Computed values

* Si2N2O in Cmc21, +2.4% biaxial strain in the (010) plane: PBE electron effective mass m* 0.45 m_e
* BaZrPb₂Se₇ in Imma: PBEsol lattice parameter along the a axis 8.688 angstrom, lattice parameter b 9.574 angstrom, unit-cell parameter c 15.96 angstrom, mass per unit volume 5.982 g/cm^3, average distance from each atom to its closest neighbor 2.815 angstrom, minimum distance from Se to its nearest neighbors 2.703 angstrom
* WTaAl₂ in P3m1: EAM (force field) (remark: without LO-TO splitting) highest-frequency Γ mode without LO–TO splitting 244 1/cm
* MoSeTe, sheet, +4.5% biaxial strain in its plane: PBEsol average distance from each atom to its closest neighbor 2.634 angstrom, thickness t measured between outermost atomic centres 4.060 angstrom, minimum distance from Se to its nearest neighbors 2.598 angstrom, distance from Se to its farthest first-shell neighbor 2.673 angstrom
* YAlSe₃ in R32: PBEsol V/N 24.2 Å^3/atom
* Fe₃Si in P6₃/mmc: MACE-MPA-0 (machine-learned potential) V/N 11.1 Å^3/atom; vs lab value: Fe3Si (Fm-3m): volume 11.24 Å³/atom (diffraction)
* IrNi₃Si₄ in Pm: PBE lattice parameter along the a axis 5.260 angstrom, lattice parameter b 3.361 angstrom, unit-cell parameter c 5.833 angstrom, mass per unit volume 7.740 g/cm^3, average distance from each atom to its closest neighbor 2.324 angstrom, angle β between the conventional lattice vectors a and c 90.02 deg
* HfRu₃Nb₂N₆ in P3m1: MACE-MPA-0 (machine-learned potential) (remark: doubtful: it relaxed to a cell whose proportions differ from the given one's by over 8%) lowest ω_opt(Γ) (< 0 if imaginary) -87.36 1/cm
* SnSi₂ in I4/mmm: PBEsol density of states N(E) averaged over approximately E_F ± 0.2 eV 0.456 states/eV per atom, Fermi velocity averaged over the Fermi surface 12.53 10⁵ m/s
* CsKSn₂Cl₆ in P4/mmm: HSE06@PBE calculated VBM–CBM gap 1.07 eV
* SnZrSe4 in P-3m1: HSE06@PBE calculated VBM–CBM gap 1.11 eV
* zinc-blende GaN in F-43m: PBEsol+D3(BJ) Voigt–Reuss–Hill shear modulus 105.9 GPa, Hill-averaged Young's modulus 269.4 GPa, second-order elastic constant C11 277.1 GPa, second-order elastic constant C12 156.4 GPa, second-order elastic constant C44 154.3 GPa; vs lab value: C11 285 GPa (4.7 K, picosecond acoustics); GaN (F-43m): Young's modulus 293 GPa (film, Berkovich nanoindentation), C12 149 GPa (film, 515 nm, 295 K, surface Brillouin scattering), C44 157.7 GPa (film, 515 nm, 295 K, surface Brillouin scattering); GaN (P63mc): shear modulus 118 GPa
* CaNi₄PbSi₂ in P6̄m2: PBEsol V/N 15.5 Å^3/atom
* K₂YAgBr₆ in Fm3̄m: PW91 calculated VBM–CBM gap 3.09 eV
* W₃MoS₄Se₄ in Cm: GFN1-xTB (tight binding) hole effective mass m_h* harmonically averaged over directions 0.767 m_e
* wurtzite BN, +1.6% biaxial strain in the (10-10) plane, other dimensions held: r2SCAN+D3(BJ)-ATM static ε_r 7.0; vs lab value: unstrained BN (cubic): static permittivity 7.1 (polycrystal, 298 K, hot-pressed compact of crystallites, infrared reflectivity oscillator analysis)